galena (PbS) [Fm$\bar{3}$m], under uniaxial strain of +2.4% in the [001] direction, other dimensions fixed
functional: PBEsol
energy relative to the unstrained cell: 6.203 meV/atom
uniaxial stress, positive in tension: 3.056 GPa

NiPdPt$_2$Si$_4$ [Pm], uniaxial strain ∥ [001]: -1%
functional: PET-OMat-S (machine-learned potential)
volume: 14.5 Å³ per atom

CuMgO2 [P-6m2, No. 187]
functional: revPBE
density of states within about 0.2 eV of the Fermi level: 0.454 states/eV per atom
mean Fermi velocity: 2.923 10⁵ m/s

Ba2ZrPbO6 [P4/mmm]
functional: SevenNet-0 (machine-learned potential)
bulk modulus: 120 GPa

Ni$_7$Ti$_4$Ge$_6$ [Im$\bar{3}$m]
functional: PBEsol
net moment: 0.00 μB per atom

Hg2Cd2SeTe3 [Pmmm], on the lattice of Pb2Cd2SeTe3
functional: PBEsol
remark: doubtful
density of states within about 0.2 eV of the Fermi level: 0.489 states/eV per atom

TaTiBa$_2$O$_6$ [P4/mmm], -2% equibiaxial strain in (001)
functional: SevenNet-l3i5 (machine-learned potential)
volume: 13.4 Å³ per atom

PtSnS$_4$ [C2/m], at a pressure of 3 GPa
functional: PBE+D3(BJ)
density: 6.499 g/cm³
mean distance to the nearest neighbour: 2.350 Å
mean distance from the Sn site to its 6 nearest neighbours: 2.664 Å

GaTe, atomically thin sheet, +1% in-plane biaxial strain
functional: r²SCAN
hole mass (harmonic mean over directions): 1.650 m_e
energy relative to the unstrained cell: 1.648 meV/atom
mean in-plane stress, positive in tension: 0.803 N/m

RuGe [Pm-3m]
functional: PBE
density: 10.32 g/cm³
mean distance to the nearest neighbour: 2.628 Å
lattice constant a: 3.034 Å
mean distance from the Ge site to its 8 nearest neighbours: 2.628 Å

NbTaNa$_2$O$_6$ [R3]
functional: LDA
remark: doubtful: it includes the strain energy of another functional's geometry
energy of formation: -2.89 eV per atom

TaNbV2O10 [Pm]
functional: PW91
remark: doubtful
mean electron mass: 1.41 electron masses

AlGa$_3$InAs$_5$ [C2], C2 ordered phase, 50% dissimilar pairs
functional: LDA
hole mass (harmonic mean over directions): 0.059 m_e

Cs2NaYCl6 [Fm-3m], on the lattice of Cs2NaLaCl6
functional: HSE06
calculated smallest direct gap: 6.633 eV

β-FeP$_4$
functional: PBEsol
mean electron mass: 0.51 electron masses

Zr$_2$SC MAX phase
functional: MACE-MPA-0 (machine-learned potential)
volume: 15.5 Å³ per atom
observed: volume = 15.12 Å³/atom (diffraction)

YAs [Fm$\bar{3}$m], fixed LaAs cell
functional: PBEsol
density of states within about 0.2 eV of the Fermi level: 0.102 states/eV per atom

CdKI$_3$ [Pm$\bar{3}$m], at a pressure of 6 GPa
functional: r2SCAN+rVV10
calculated smallest direct gap: 0.993 eV

TiZrS$_6$, atomically thin sheet, +1.5% in-plane biaxial strain
functional: HSE06
remark: doubtful
ionization potential: 6.43 eV

Ir
functional: PBE
elastic constant C44: 254.1 GPa
observed: C44 = 256 GPa (single crystal, 300 K)

ZrHfN$_2$Br$_2$, atomically thin sheet
functional: LDA
remark: doubtful
ionization potential: 6.35 eV

MoLa$_2$N$_2$O$_2$ [P$\bar{6}$m2]
functional: HSE06+D3(BJ)
calculated band gap: 0.00 eV

V$_3$TiO$_8$ [C2/m], strained +1.5% in shear between [100] and [010]
functional: LDA
density of states within about 0.4 eV of the Fermi level: 0.566 states/eV per atom
spin polarisation near the Fermi level: 56.49 %
largest spin moment on one atom: 0.872 μB

Be$_2$RbBO$_3$F$_2$ [R32], uniaxial strain ∥ [0001]: -3%
functional: PBEsol
mean transverse strain: 0.233 %